Na₃Ag₃Sb₂ [R3̄m, no. 166] by evGW@r2SCAN -> computed direct band gap 0.981 eV, median energy of optical transitions 2.480 eV
ordered PbZn₃Se₂Te₁.₅S₀.₅ [Fmm2, no. 42] by DFT (r2SCAN) -> computed direct band gap 1.373 eV
YCuSnS₃ [P2₁/m, no. 11] by DFT-PBEsol -> computed direct band gap 1.477 eV
ordered ZnSe₀.₂Te₀.₈ [I4̄, no. 82] by optPBE-vdW -> computed direct band gap 0.938 eV
InGa5Te3Se3 [Cm], +0.5% biaxial strain in the (001) plane by HSE06+D3(BJ) -> computed direct band gap 1.710 eV
FeSn₂C₆P₆ [P3̄1m, no. 162] by hybrid DFT (HSE06) -> computed direct band gap 1.432 eV
AuCd₂AlTe₄ [I4̄2m, no. 121] by DFT-PBEsol -> computed direct band gap 0.392 eV
Pb₄SnSe₂Te₃ [I4mm, no. 107] by r2SCAN+rVV10 -> computed direct band gap 0.260 eV
Rb₂KAs [P6₃/mmc, no. 194], biaxially strained by +1% in the (0001) plane, cell otherwise fixed by hybrid DFT (HSE06) -> computed direct band gap 0.558 eV, energy difference ΔE with respect to the unstrained lattice 0.724 meV atom⁻¹, average in-plane stress (tensile positive) 0.323 GPa
PN2Cl5 [P1], at 1.5 GPa by r2SCAN+D4 -> computed direct band gap 3.425 eV
AlB₃As₄ [R3m, no. 160], +1% uniaxial deformation along [11̄00] by AM05 (remark: doubtful: the gap is so narrow that the bands may be crossed or inverted) -> computed direct band gap 0.939 eV
Ba2BiTaO6 [C2/m], -3% biaxial strain in the (010) plane by HLE16 -> computed direct band gap 2.980 eV [experiment: Ba2BiTaO6 (R-3): band gap = 3.2 eV (film, 40 nm, optical absorption)]